According to hybrid DFT (HSE06), CaCo2N2Sr (space group Pmmm) has a calculated E_gap of 0.76 eV.

At the DFT (r2SCAN) level, AsO13Pb4Sn2Ta (space group P21) (temperature: 300) shows a κL along the highest-κ direction at 300 K (r2SCAN, BTE) of 1.26 W/m·K, an isotropic average of the lattice thermal conductivity tensor at 300 K without isotopic disorder (phonon Boltzmann equation, r2SCAN meta-GGA) of 1.24 W/m·K, a r2SCAN BTE 4ph share of heat-carrying phonon scattering at T = 300 K of 15.1 %, a phonon mean free path at which the normalized cumulative κL reaches 0.5 (BTE with r2SCAN, T = 300 K) of 2.2 nm, an a-axis lattice thermal conductivity at 300 K (r2SCAN, phonon BTE) of 1.25 W/m·K and a lattice thermal conductivity along the b axis at 300 K (BTE, r2SCAN) of 1.25 W/m·K.

According to DFT (r2SCAN), raspite (O4PbW) (space group P21/c) has a shear modulus of elasticity of 29 GPa and a Young modulus of 75 GPa.

At the DFT (r2SCAN) level, Ag2In7Zn (211) (space group I4/mmm) shows an E_vac − EF of 4.03 eV.

According to hybrid DFT (HSE06), InTe (space group R3m) has a calculated min. direct gap of 1.02 eV and a calculated SOC-corrected band gap of 0.91 eV. When InTe (I4/mcm) is measured, the band gap is 0.22 eV (polycrystal, optical absorption). When InTe (tetragonal TlSe-type, I4/mcm) is measured, the band gap is 0.4 eV (77 K, scanning tunnelling spectroscopy).

According to DFT (r2SCAN), ErRu2Ta (space group Fm-3m) has a shear modulus of elasticity of 85 GPa and a Young modulus of 224 GPa.

At the r²SCAN+rVV10 level, the (110) surface of Ga2O2NCl5 (space group P-1) shows a surface energy γ of 0.14 J/m^2.

According to HSEsol, Ba3O12Sc2SrTa2 (space group Pn-3m) (remark: without LO-TO splitting) has a maximum zone-center phonon frequency (no LO-TO splitting) of 860 cm⁻¹.

At the DFT (r2SCAN) level, CSZr2 MAX phase (0001) shows a surface energy γ of 1.69 J/m^2.

At the Boltzmann equation in r²SCAN+rVV10, with S's mass set to 79 level, Cs3STe3V (space group Pnma) (temperature: 300, mass of: S, mass: 79.0) shows an average lattice thermal conductivity at 300 K (BTE, r2SCAN) with the atomic mass of one element changed of 0.19 W/m·K, a phonon thermal conductivity κph in the highest-κ direction at 300 K, from the Boltzmann equation with r2SCAN and a modified mass for one element of 0.20 W/m·K, a lattice thermal conductivity along the least conductive direction at 300 K (BTE, r2SCAN, one element's atomic mass modified) of 0.19 W/m·K, a lattice thermal conductivity anisotropy κ_max/κ_min at 300 K with one element's mass changed (BTE, r2SCAN) of 1.08, an isotopically pure average lattice thermal conductivity at 300 K (r2SCAN, BTE, one element's mass changed) of 0.19 W/m·K and a mean relative phonon linewidth at 300 K (BTE, r2SCAN, one element's mass changed) of 6.90 %.

According to r²SCAN+rVV10, BeLiSb (10-14) (space group R3m) (remark: may be polar) has a surface energy γ of 0.94 J/m^2.

According to r²SCAN+rVV10, the (10-1) surface of RuN3F2 (space group C2/m) has a surface energy γ of 0.13 J/m^2.

At the DFT (r2SCAN) level, Er2O2S (space group P-3m1) shows a V/N of 15.8 Å³ per atom.

According to DFT (r2SCAN), MgO2Zn (space group P-4m2) (temperature: 300) has a phonon thermal conductivity along the c axis at 300 K from r2SCAN Boltzmann transport calculations of 33.70 W/m·K.

According to DFT (r2SCAN), Cd3MgSe4 (210) (space group P-43m) has a surface energy γ of 0.49 J/m^2.

According to DFT (r2SCAN), Na2O7W2 (space group Cmce) has an electronic contribution to the dielectric constant from r2SCAN of 3.09.